Computed values

[PBE] ordered Cd0.75Zn0.25S (P-43m) (remark: without LO-TO splitting): highest-frequency Γ mode without LO–TO splitting = 282 1/cm
[PW91] NbNi2Ga (P4/mmm): electronic density of states near the Fermi level (within about 0.2 eV) = 0.680 states/eV per atom, average Fermi velocity = 4.491 10⁵ m/s
[PBEsol] LiCd5O3F5 (R3m), +1% biaxial (0001) strain at constant perpendicular cell length: average electron effective mass = 0.25 m_0
[PW91] NiFe (Pm-3m): total magnetic moment per atom = 1.7 μB per atom [observed: Fe0.5Ni0.5 (alloy, Fm-3m): saturation moment per atom = 1.56 μB (single crystal, 300 K, disordered, volume magnetization)]
[PBE] ScGaAl2N4 (P-42m): softest optical mode frequency at q = 0 (negative if unstable) = 205.3 1/cm
[EAM (force field)] L12 Ni3Pd: volume per atom = 12 Å³ per atom
[PBEsol] Pd3Ni3GeSi2 (Pm): d_min(Ni–first shell) = 2.277 Å, d_max from Ni to its first coordination shell = 2.829 Å
[MACE-MPA-0 (machine-learned potential)] YPbPS (P4/mmm), biaxially strained by -1.5% in the (001) plane: volume per atom = 24 Å³ per atom
[LDA] Ga7N4As3 (R3m): electronic density of states near the Fermi level (within about 0.4 eV) = 0.123 states/eV per atom
[PET-MAD-S 1.6+D3(BJ) (machine-learned potential)] MgZnO2 (P-4m2), +2.4% biaxial strain in the (100) plane, other dimensions held (remark: without LO-TO splitting): highest-frequency Γ mode without LO–TO splitting = 520 1/cm
[HSE06] ordered Ge0.5Si0.5S2 (I-4), +3.6% strain along [110], no Poisson relaxation: theoretical band-gap energy = 3.6 eV
[vdW-DF-C09] TlHg3 (Pm-3m): electronic density of states near the Fermi level (within about 0.2 eV) = 0.239 states/eV per atom
[PBEsol] ordered Sn0.5Si0.5Se2 (C2), -4.5% biaxial (010) strain at constant perpendicular cell length: mean NN distance = 2.341 Å, d_min(Si–first shell) = 2.253 Å, d_max from Si to its first coordination shell = 2.291 Å
[PET-MAD-S 1.6 (machine-learned potential)] Ge5Si9 (R3m): c44 = 44.86 GPa, Poisson's ratio from the Hill-averaged bulk and shear moduli = 0.243, empirically estimated Vickers hardness = 7.590 GPa, polycrystalline longitudinal sound velocity = 6.527 km/s, isotropic aggregate V_S = 3.804 km/s, elastic Debye temperature θ_D = 455.1 K
[PET-OMat-S (machine-learned potential)] H4NF (P63mc): volume per atom = 10 Å³ per atom [observed: volume = 10.17 Å³/atom (diffraction)]
[r²SCAN] Y2HfGeO7 (Cm), at 10 GPa (remark: doubtful): harmonic mean of the directional hole effective masses = 4.965 m_0